Simulation summary

Crystal; Space group; System; lab value; Method; Remark; Result
scheelite lutetium orthovanadate; -; -; LuVO4 (I41/amd): band gap = 3.79 eV (normal-incidence reflectance maximum); DSH; -; "calculated minimum direct band gap 5.222 eV; optical transition energy (median) 9.596 eV"
trigonal BiCdSbZn2; P-3m1; -0.5% isotropic strain within the (0001) plane; -; r2SCAN; -; lattice strain perpendicular to the (0001) planes 0.382 %
tetragonal Ag4Sc5Sn; P4/mmm; -; -; OFR2; doubtful: the average over energy may be far from the value at the Fermi level itself, and can even change the other way; density of electronic states g(E) within roughly 0.2 eV on either side of the Fermi level 0.825 states/eV per atom
Ba2UPbO6; Fm-3m; -; -; PBEsol; -; V/N 17.7 Å^3/atom
Ni9GeSb2; P4/mmm; -1% uniaxial strain along [001]; -; HSE06; -; V/N 11.9 Å^3/atom
Ti3SbO2; P-3m1; at 6 GPa; -; PBEsol; -; V/N 12.2 Å^3/atom
tetragonal MgPdPt4Sb; P4/mmm; -1.5% isotropic strain within the (001) plane; -; r2SCAN; -; "lattice parameter along the a axis 3.903 Å; c lattice constant 7.681 Å; volumetric mass density 14.65 g/cm^3; nearest-neighbor distance averaged over all atoms 2.704 Å; minimum first-shell coordination distance d_min of Sb 2.682 Å; maximum first-shell bond length around antimony 2.682 Å"
orthorhombic C6CrSi4Zr; Pmm2; uniaxial [001] strain of -3%; -; r2SCAN-L; -; magnetic moment 0.15 Bohr magnetons per atom
tetragonal Hf3O8Sn; P-4m2; -; -; r2SCAN; -; V/N 11.1 Å^3/atom
Hf3Nb3Ge2Si; P-62m; -; -; r2SCAN; -; calculated band gap 0.00 eV
monoclinic GeN8Si2Sn3; Cm; external pressure of 10 GPa; -; HSE06; -; V/N 10.4 Å^3/atom
rhombohedral C4Cl3CoO4Si; R3; external pressure of 3 GPa; -; LDA; -; calculated minimum direct band gap 3.874 eV
orthorhombic NiOsPtRh; Pmmm; +3.6% isotropic strain within the (010) plane; -; rSCAN; -; "density of electronic states g(E) within roughly 0.2 eV on either side of the Fermi level 1.550 states/eV per atom; Fermi-surface average of v_F 2.862 10⁵ m/s"
trigonal Ce2O6Ti; P-3m1; -; -; PBEsol; -; lowest optical phonon frequency at Γ (imaginary shown as negative) -253.7 1/cm
hexagonal Mg4Nb2O9; P63/m; -; -; TASK; -; calculated minimum direct band gap 5.280 eV
SnPSe; Pnna; -2% biaxial strain in the (001) plane; -; r2SCAN+rVV10; -; electron effective mass 0.65 mₑ